Simulation summary

HfNbONS2 in P21
functional: HSE06, on the structure from r2SCAN+rVV10
high-frequency dielectric constant (HSE06): 8.67

sternbergite (AgFe2S3) in #64
functional: HSE06
computed energy gap: 2.21 eV

lanthanum monophosphide in #194
functional: HSEsol
computed direct gap E_g^dir: 0.43 eV
calculated density: 5.18 g/cm³
energy relative to competing phases: 42 meV atom⁻¹
expt.: LaP (Fm-3m): density 5.22 g/cm³

Ba7Bi6InO21 in #148
functional: r²SCAN
smallest principal plasma frequency ħω_p: 2.41 eV
principal plasma energy ratio ħω_p,mid/ħω_p,max: 1
solar-weighted absorptance of a planar surface: 62 %
visible light transmittance of a film 10 nm thick: 90 %
localized surface plasmon resonance quality factor −ε_1/ε_2 at 633 nm: 0.00
reflectivity R(λ = 633 nm): 3 %

mullite-type BiMn2O5, temperature: 300
functional: r2SCAN+U
four-phonon contribution to the total scattering rate of heat-carrying phonons at 300 K (BTE, r2SCAN+U): 5.9 %
phonon mean free path at 50% cumulative lattice thermal conductivity at 300 K (BTE, r2SCAN+U): 45.6 nm

PbHfV2O8 in #2, temperature: 300
functional: Boltzmann equation in PET-MAD, on a structure that the potential relaxed and DFT didn't
off-diagonal share of the lattice thermal conductivity at 300 K in an MLIP-based BTE calculation: 34.43 %
four-phonon scattering fraction for heat-carrying phonons at 300 K (BTE, MLIP): 4.7 %
phonon mean-free-path at a normalised accumulated thermal conductivity of 0.5 at 300 K (Peierls–Boltzmann equation, ML interatomic potential): 3.0 nm
κ_lat (a axis, 300 K, MLIP-BTE): 1.80 W/m·K
lattice thermal conductivity along the b axis at 300 K from the Boltzmann transport equation with a machine-learning potential: 1.55 W/m·K
κ_ph ∥ c (300 K, BTE, ML potential): 1.50 W/m·K

AgZnIn4 in #125, (101)-oriented surface
functional: r²SCAN
work function φ: 4.12 eV

Li3O2 in #194
functional: r²SCAN
G: 34 GPa
elastic modulus (E): 89 GPa

TiMo2C2 in #63, (023)-oriented surface
functional: r²SCAN
specific surface energy: 2.29 J/m^2

Sc4Zr3NbN8 in #139
functional: r²SCAN
volume per atom: 11.5 Å³/atom

TiO2 in C2/m
functional: r²SCAN
volume per atom: 12.6 Å³/atom
expt.: TiO2 (P42/mnm): volume 10.41 Å³/atom (diffraction)

ordered Na0.5Li0.5MoO2 in #12
functional: HSE06
volume per atom: 9.8 Å³/atom

LiGa6Si in Cmce, temperature: 900, bands: hse06, carriers: holes, doping: 19
functional: r2SCAN's bands fitted to HSE06's (with spin-orbit coupling)
HSE06+SOC band gap of the bands used: 1.26 eV

Ta5Mo4B2 in #65
functional: r²SCAN
bulk elastic modulus: 258 GPa

calcite-type AlBO3 in R-3c, temperature: 300
functional: r²SCAN
LTC in the direction of easiest heat flow at 300 K from the phonon Boltzmann equation at the r2SCAN level: 45.21 W/m·K
direction-averaged phonon thermal conductivity of the isotopically pure crystal at 300 K from the Boltzmann transport equation with r2SCAN: 44.96 W/m·K
relative weight of four-phonon processes in the scattering of heat-conducting phonons at 300 K (r2SCAN Boltzmann transport): 3.3 %
phonon MFP at 50% of cumulative κ_L at 300 K from the Boltzmann transport equation with r2SCAN: 36.7 nm
BTE-calculated LTC along the a axis at 300 K using r2SCAN: 45.21 W/m·K
κ_L along b at 300 K (r2SCAN, phonon BTE): 45.21 W/m·K

Sr2NiO3 in Immm
functional: r2SCAN+U
G: 70 GPa
elastic modulus (E): 175 GPa